DFT results

| crystal | space group | case | method | remark | volume [Å³/atom] | observed |
|---|---|---|---|---|---|---|
| Ge2SiC | P-6m2 | at 6 GPa | GFN1-xTB (tight binding) | doubtful: it relaxed to a cell whose proportions differ from the given one's by over 8% | 16.9 | - |
| MoSi2-type Hf2Cu | I4/mmm | +0.8% biaxial strain in the (001) plane | PBEsol | - | 18.1 | unstrained Hf2Cu (I4/mmm): volume 18.64 Å³/atom (diffraction) |
| anatase-type tin dioxide | #141 | - | PET-OMAD-S (machine-learned potential) | - | 13.7 | SnO2 (P42/mnm): volume 11.91 Å³/atom (diffraction) |
| PtNiCu2 | #12 | - | PET-OMat-S (machine-learned potential) | - | 12.6 | - |
| HfO2 | P42/nmc | +1.5% biaxial strain in the (001) plane | PET-OMAD-S (machine-learned potential) | - | 11.1 | unstrained HfO2 (P21/c): volume 11.53 Å³/atom (diffraction) |
| ordered Ta5Ge1.5Si1.5 | #42 | - | PBE | - | 16.4 | - |
| RbVCrO6 | #74 | at 6 GPa | LDA | - | 12.0 | - |
| h-boron nitride | #194 | under uniaxial strain of +1.6% in the [11-20] direction | LDA | - | 8.6 | unstrained BN (P63/mmc): volume 9.04 Å³/atom (diffraction) |
| HfCoGe | Pnma | - | PBE | - | 15.2 | - |
| TiSiC2 | #160 | under uniaxial strain of +1.6% in the [0001] direction | PBEsol | - | 11.7 | - |
| Cd2SeSO8 | #38 | - | SevenNet-0 (machine-learned potential) | - | 14.6 | - |
| ordered Mg0.5Zn0.5O | #8 | (100) in-plane biaxial strain of +2% | rigid-ion Morse (force field) | - | 11.9 | - |
| V2CSi | #166 | - | PET-OMat-S (machine-learned potential) | - | 11.6 | - |
| Pr2PdO4 | #139 | - | PBEsol | doubtful: the cells may be in different spin or electronic states, so their differences needn't come from the stated change | 13.1 | - |
| wurtzite MgSe | P63mc | - | r2SCAN | - | 26.2 | - |
| TiCoAgAl | #99 | - | PBE | - | 14.6 | - |
| HfPtS4 | #10 | (100) in-plane biaxial strain of -0.75% | PBE+D3(BJ) | - | 19.6 | - |
| Bi2Sb2S3Se3 | R3m | at 1 GPa | PET-OMat-S+D3(BJ) (machine-learned potential) | - | 25.4 | - |
| Li2SnGa2As | P3m1 | - | PET-OMAD-S (machine-learned potential) | - | 19.2 | - |
| TiWO5 | #31 | - | PET-OMAD-S (machine-learned potential) | - | 13.1 | - |
| Sr2SnZrO6 | #25 | at 8 GPa | PBEsol | - | 13.2 | - |
| BaSrZr2O6 | Amm2 | +0.5% biaxial strain in the (001) plane | rigid-ion Morse (force field) | doubtful | 14.7 | - |
| TiMo | #166 | at 6 GPa | PBEsol | - | 15.2 | - |
| silicon carbide | #186 | - | PET-OMat-S (machine-learned potential) | - | 10.5 | SiC (27-layer polytype, R3m): volume 10.34 Å³/atom (diffraction) |